| Crystal | Symmetry | Method | ΔHf [eV per atom] | expt. |
|---|---|---|---|---|
| Pd13Hg3 | Amm2 | r2SCAN | -0.10 | - |
| BeSiP2 | I-42d | r2SCAN+rVV10 | -0.45 | - |
| B1 YSb | - | r2SCAN | -1.40 | formation enthalpy -50 kcal/mol (NaCl type) |
| Pb3Sc5 | P63/mcm | r2SCAN | -0.60 | formation enthalpy -490 kJ/mol, or -0.635 eV per atom (give or take 0.03, by direct synthesis calorimetry) |
| WLiO3 | R3c | r2SCAN | -2.29 | - |
| La4CaN4 | I4/m | r2SCAN | -1.33 | - |
| GdVO4 | I41/amd | r2SCAN+U | -3.18 | - |
| Hg2AgBS4 | Pmn21 | HSE06 | -0.29 | - |
| Au2Cu9Ge | P4/mmm | r2SCAN | -0.01 | - |
| Zn3Fe13 | Amm2 | r2SCAN | 0.02 | - |
| GaS | R-3m | rev-vdW-DF2 | -0.68 | GaS (P63/mmc): formation enthalpy -50 kcal/mol (298 K) |
| La2Cu2Ga | Immm | r2SCAN | -0.35 | - |
| ordered In0.5Ga1.5O3 | P-1 | r2SCAN | -2.02 | - |
| BiTi3Te | P4/nmm | r2SCAN | -0.38 | - |
| antiperovskite Sc3AlC | Pm-3m | PBEsol | -0.62 | - |
| SrCd3O4 | Pm-3m | r2SCAN+rVV10 | -1.70 | - |
| CuSm2RbSe4 | Cmcm | r2SCAN | -1.76 | - |
| LiMnVO4 | Cmcm | r2SCAN+U | -2.38 | - |
| NiNbGe | Pnma | r2SCAN | -0.53 | - |
| cubic MoNa2O4 | - | HSE06 | -2.07 | formation enthalpy -368 kcal/mol (298 K) |
| BeZnGe2N4 | Pmn21 | HSE06 | -0.45 | - |
| AgInSeS | I212121 | r2SCAN | -0.56 | - |
| AlGaSrS4 | P4/nbm | r2SCAN | -1.52 | - |
| NbTiN2 | P4/mmm | r2SCAN | -1.52 | - |
| ThMoSi2 | Pnma | r2SCAN+rVV10 | -0.61 | - |
| Pr3Si2 | P4/mbm | r2SCAN | -0.69 | - |
| PtAg2S | Cmcm | r2SCAN | -0.15 | - |
| Ta4BeB3 | Pmm2 | r2SCAN | -0.77 | - |
| In15Ge16TcTe48 | C2 | r2SCAN+rVV10 | -0.25 | - |
| Mn3Si4 | I4/mmm | r2SCAN | -0.19 | - |
| TiNiCu | I4mm | r2SCAN | -0.31 | - |
| ZrBr | R-3m | r2SCAN+rVV10 | -1.18 | - |